DFT results

When Cs₂AgMgF₆ [P4/mmm, no. 123] is calculated with r²SCAN shifted to the HSE06 gap, the refractive index at long wavelengths is 2.19, the electronic permittivity is 4.79, the refractive index at 589 nm is 2.77, the birefringence at long wavelengths is 0.853, the birefringence at 589 nm is 1.648 and the onset of direct absorption at 1 per μm is 1.90 eV.
In the lab, ThGeO4 (I41/amd) shows a refractive index of 1.954 (at 589 nm, along c, polarizing microscope). When ThGeO4 [I41/amd] is calculated with r²SCAN shifted to the HSE06 gap, the refractive index at long wavelengths is 1.86, the electronic permittivity is 3.47, the refractive index at 589 nm is 1.89, the birefringence at long wavelengths is 0.059, the birefringence at 589 nm is 0.061 and the Abbe number is 50.
We ran r²SCAN+rVV10 shifted to the HSE06 gap on Cs₅Tc₂N₆ [C2/c, no. 15] and found that its refractive index at long wavelengths is 2.17, its electronic permittivity is 4.72, its refractive index at 589 nm is 2.35, its birefringence at long wavelengths is 0.224, its birefringence at 589 nm is 0.413 and its onset of direct absorption at 1 per μm is 1.46 eV.
When Ag₂MnSnSe₄ [Pmn2₁, no. 31] is calculated with r²SCAN+rVV10 shifted to the HSE06 gap, the refractive index at long wavelengths is 2.73, the electronic permittivity is 7.48, the refractive index at 589 nm is 2.77, the birefringence at long wavelengths is 0.077, the birefringence at 589 nm is 0.410 and the onset of direct absorption at 1 per μm is 1.21 eV.
When Rb₃TaPoSe₃ [R3m, no. 160] is calculated with r²SCAN shifted to the HSE06 gap + spin-orbit coupling, the refractive index at long wavelengths is 2.18, the electronic permittivity is 4.76, the refractive index at 589 nm is 2.43, the birefringence at long wavelengths is 0.061, the birefringence at 589 nm is 0.157 and the onset of direct absorption at 1 per μm is 2.35 eV.
Measurements on PbI2 (P-3m1) find a refractive index of 2.7 and an electronic permittivity of 6.1 (in the basal plane, infrared reflectivity). We ran r²SCAN+rVV10 shifted to the HSE06 gap on 2H-lead diiodide and found that its refractive index at long wavelengths is 2.47, its electronic permittivity is 6.08, its refractive index at 589 nm is 2.66, its birefringence at long wavelengths is 0.043, its birefringence at 589 nm is 0.062 and its Abbe number is 9.6.
When Cd₆GeO₈ [Fm-3m, no. 225] is calculated with r²SCAN shifted to the HSE06 gap, the refractive index at long wavelengths is 2.10, the electronic permittivity is 4.41, the refractive index at 589 nm is 2.20, the onset of direct absorption at 1 per μm is 2.87 eV, the computed onset above band gap is 1.44 eV and the onset of direct absorption at 10 per μm is 3.45 eV.
When Cu2FeGeSe4 [I-42m] is calculated with r²SCAN shifted to the HSE06 gap, the refractive index at long wavelengths is 3.23, the electronic permittivity is 10.4, the refractive index at 589 nm is 3.68, the birefringence at long wavelengths is 0.064, the birefringence at 589 nm is 0.511 and the onset of direct absorption at 1 per μm is 1.44 eV.
When Cs2SnI4Br2 [C2/m] is calculated with r²SCAN+rVV10 shifted to the HSE06 gap, the refractive index at long wavelengths is 2.08, the electronic permittivity is 4.32, the refractive index at 589 nm is 2.20, the birefringence at long wavelengths is 0.123, the birefringence at 589 nm is 0.145 and the onset of direct absorption at 1 per μm is 1.60 eV.
When FePaGe₂O₈ [I-4m2, no. 119] is calculated with r²SCAN+U shifted to the HSE06 gap, the refractive index at long wavelengths is 2.07, the electronic permittivity is 4.28, the refractive index at 589 nm is 2.14, the birefringence at long wavelengths is 0.028, the birefringence at 589 nm is 0.022 and the Abbe number is 19.
We ran r²SCAN shifted to the HSE06 gap on NaMgIrH₄ [P2₁/m, no. 11] and found that its refractive index at long wavelengths is 2.35, its electronic permittivity is 5.53, its refractive index at 589 nm is 2.59, its birefringence at long wavelengths is 0.417, its birefringence at 589 nm is 0.654 and its onset of direct absorption at 1 per μm is 2.60 eV.
We ran r²SCAN+rVV10 shifted to the HSE06 gap on C11H14Cl2N2Sn [P-1] and found that its refractive index at long wavelengths is 1.81, its electronic permittivity is 3.27, its refractive index at 589 nm is 1.87, its birefringence at long wavelengths is 0.313, its birefringence at 589 nm is 0.370 and its Abbe number is 18.